{"compound": "ordered MoSe0.5Te1.5", "space_group": "P3m1, No. 156", "method": "DFT (LDA)", "CBM effective mass [m_e]": 0.51}
{"compound": "GaAs (gallium(III) arsenide)", "system": "at 3 GPa", "method": "DFT-PBEsol", "CBM effective mass [m_e]": 0.04, "experiment": "GaAs (zinc blende, F-43m) at ambient pressure: electron mass = 0.067 m_e (literature value)"}
{"compound": "ScNbO4", "space_group": "Cmmm", "system": "on the lattice of YNbO4", "method": "mBJ", "CBM effective mass [m_e]": 1.05}
{"compound": "cubic caesium germanium bromide", "method": "AM05", "CBM effective mass [m_e]": 0.10}